Computed values

compound	space group	case	method	remark	result	measured
FeSi-type RhSn	-	-	HSE06	-	computed band gap 0.00 eV	-
monoclinic C4 Si1 Ta2 Ti1	P2/m, no. 10	-	HSEsol	-	density of states within about 0.2 eV of the Fermi level 0.256 states/eV per atom	-
rhombohedral Mg1 S3 Se1 Zn3	R3m, no. 160	-	RS-DDH	-	computed band gap 3.12 eV	-
monoclinic Co3 Cs2 K1 Se6	C2/m, no. 12	+1.2% (100) biaxial strain	MACE-MPA-0 (machine-learned potential)	-	energy relative to the unstrained cell 1.274 meV/atom; mean in-plane stress, positive in tension 0.718 GPa	-
tetragonal Pd5 Sn1 Y1	P4/mmm, no. 123	-	PET-OMAD-S (machine-learned potential)	-	elastic constant C44 63.44 GPa; Poisson's ratio (Hill average) 0.341; longitudinal speed of sound in a polycrystal 4.463 km/s; transverse speed of sound in a polycrystal 2.194 km/s; elastic Debye temperature 282.1 K	-
tetragonal Cd1 Sn2 Y1	P4/mmm, no. 123	-	PET-MAD-S 1.6 (machine-learned potential)	-	lowest optical phonon at the zone centre (negative if imaginary) 68.19 cm⁻¹	-
gray Se	-	-	vdW-DF2	doubtful: it relaxed to a cell whose proportions differ from the given one's by over 8%	volume 30.7 Å³ per atom	volume = 27.10 Å³/atom (diffraction)
orthorhombic Sc1 W5	Cmmm, no. 65	-	r2SCAN	-	volume 16.4 Å³ per atom	-
orthorhombic B2 Cr1 Re1	Amm2, no. 38	-	PBEsol	-	volume 9.0 Å³ per atom	-
trigonal Al2 N1 P1	P3m1, no. 156	at 5 GPa	vdW-DF2	-	volume 15.5 Å³ per atom	-
Ga3BP4	R3m	-	PET-OMat-S (machine-learned potential)	-	volume 18.5 Å³ per atom	-
hexagonal Ag1 P1 Sr1	P6̄m2, no. 187	-	HSE06	doubtful: it includes the strain energy of another functional's geometry	formation energy -0.78 eV per atom	-
trigonal Cs1 K2 O8 P2 Sc1	P3̄m1, no. 164	+1.2% [112̄0] uniaxial strain	PBEsol	-	volume 14.7 Å³ per atom	unstrained Cs1 K2 O8 P2 Sc1 (P-3m1): volume = 14.72 Å³/atom (293 K, diffraction)
trigonal Al2 Cu1 Pt3	P3m1, no. 156	+3.6% (0001) biaxial strain	PBEsol	-	volume 15.1 Å³ per atom	-
hexagonal Na1 Sb1 Zn1	P6₃/mmc, no. 194	-	RS-DDH+SOC	-	computed smallest direct gap 1.123 eV	-
tetragonal Au2 In3 Sb1	P4̄m2, no. 115	-	HSE06	-	volume 24.6 Å³ per atom	-
4H-SiC	-	-2.4% (0001) biaxial strain	HSE06+BSE	-	refractive index at 589 nm with excitons 2.627	unstrained SiC (4H, P63mc): refractive index = 2.712
MoN2	P63/mmc	at 5 GPa	r2SCAN	-	volume 9.3 Å³ per atom	-
rhombohedral Au1 Ba1 Pd2	R3̄m, no. 166	-	r2SCAN	-	formation energy -0.57 eV per atom	-
rhombohedral Be1 Cd3 Te5 Zn1	R3m, no. 160	-	PBEsol	-	volume 30.4 Å³ per atom	-
trigonal H2 S1 Sr2	P3̄m1, no. 164	-	rSCAN	-	hole mass (harmonic mean over directions) 0.584 m_e	-
cubic Ba2 Ir1 O6 Zn1	Fm3̄m, no. 225	+1% (001) biaxial strain	HSE06	not the ground state	volume 13.3 Å³ per atom	-
trigonal C1 Nb1 Sn1 Ta1	P3̄m1, no. 164	-	OFR2	-	density of states within about 0.2 eV of the Fermi level 0.417 states/eV per atom	-
ZnTl2Se4	I-4	-	r2SCANh	-	computed smallest direct gap 1.052 eV	-
cubic ordered In₀.₇₅Al₀.₂₅N	P4̄3m, no. 215	-	HISS	-	computed smallest direct gap 2.250 eV	-
monoclinic O1 Se2 V1 Y1	C2/m, no. 12	-	HSE06	-	volume 17.9 Å³ per atom	-
triclinic Ag3 Cu3 O2	P1, no. 1	-	PBEsol	-	formation energy -0.11 eV per atom	-
trigonal As3 Ga1 In5 P3	P3m1, no. 156	-	r2SCAN	-	electron effective mass 0.04 electron masses	-
monoclinic As1 Ga1 Na1	C2/m, no. 12	-1% (001) biaxial strain	B3LYP	-	computed band gap 1.06 eV	-
trigonal In4 N2 P1 Sb1	P3m1, no. 156	-3% (0001) biaxial strain, out-of-plane dimension fixed	r2SCAN	-	mean distance to the nearest neighbour 2.310 Å; shortest distance from In to its first shell of neighbours 2.152 Å	-
Cu3Ni	Fm-3m	-	LDA	-	formation energy 0.04 eV per atom	-
TiZrGe	Ima2	-	MACE-MPA-0 (machine-learned potential)	-	bulk modulus 112 GPa	-